Simulation summary

Calculations on InGa3As4 (Cm) ((100)-plane biaxial strain: -0.8%) with PET-OMat-S+D3(BJ) (machine-learned potential) yield an E_strained − E_unstrained of 1.431 meV atom⁻¹ and a ⟨σ∥⟩ (tension positive) of -1.194 GPa.
With DFT-PBE, we obtain for Al3GaO6 (R32) (R32-ordered, unlike-pair fraction 46%) a theoretical band gap of 4.57 eV. In experiments on Al3GaO6 (alloy, R-3c), the band gap is 7.88 eV (film, XPS energy-loss onset).
Calculations on SnSi5C3Ge3 (P3m1) with DFT-PBEsol yield a formation enthalpy of 0.37 eV atom⁻¹.
With DFT-PBEsol, we obtain for MgZnO2 (R3m) (-2.4% biaxial strain in the (0001) plane) an out-of-plane strain normal to (0001) of 1.824 %.